DFT results

compound	symmetry	case	functional	remark	highest-frequency Γ mode without LO–TO splitting [cm⁻¹]	measured
C15 TaV2	Fd-3m	+2% uniaxial strain along [001], other dimensions held	r2SCAN	without LO-TO splitting	344	-
willemite-II Si₃N₄	I4̄3d	-	PBE	without LO-TO splitting	906	Si3N4 (P63/m): highest zone-centre phonon 1047 cm⁻¹ (Raman)
HfZrO4	R-3m	at 3 GPa	MACE-MPA-0 (machine-learned potential)	without LO-TO splitting	584	-
WNbSe₄	P3̄m1	-	GFN1-xTB (tight binding)	without LO-TO splitting	303	-
NiIrGe₂	Pmn2₁	-	PET-OMat-S (machine-learned potential)	without LO-TO splitting	272	-
Zr₂Pb₃S₇	I4/mmm	-	PET-OMat-S (machine-learned potential)	without LO-TO splitting	364	-
ordered Sn₀.₅Si₁.₅Ge₃Pb	P31m	-1.6% (0001) biaxial strain	r2SCAN	without LO-TO splitting	362	-
LuY₃Si₆N₈O₆	Cm	-	MACE-MPA-0 (machine-learned potential)	without LO-TO splitting	1070	-
CdZnSeTe	P3m1	-0.8% uniaxial strain along [11-20]	PBEsol	without LO-TO splitting	206	-
CdAg	Pm-3m	on the lattice of MgAg	LDA	without LO-TO splitting	157	-
ordered Ge₀.₂₅Si₀.₇₅	R3m	-1% (0001) biaxial strain	Tersoff (force field)	without LO-TO splitting	530	Ge0.25Si0.75 (diamond-type random alloy, Fd-3m): highest zone-centre phonon 502 cm⁻¹ (film, 300 K, Raman scattering)
Al₅Cu₄Ni₃	Cmm2	-	SevenNet-0 (machine-learned potential)	doubtful: it relaxed to a cell whose proportions differ from the given one's by over 8%; without LO-TO splitting	420	-
CdI2-type MgI₂	-	+1.6% (0001) biaxial strain	PET-OMAD-S+D3(BJ) (machine-learned potential)	without LO-TO splitting	258	-
TaZrGe₂	R3̄m	-	PBE	without LO-TO splitting	243	-
zinc blende GaN	-	+0.8% [001] uniaxial strain	GFN1-xTB (tight binding)	without LO-TO splitting	408	unstrained GaN (F-43m): highest zone-centre phonon 552 cm⁻¹
Al₂GaSb₃	P3m1	under an applied pressure of 2 GPa	PET-OMat-S (machine-learned potential)	without LO-TO splitting	330	-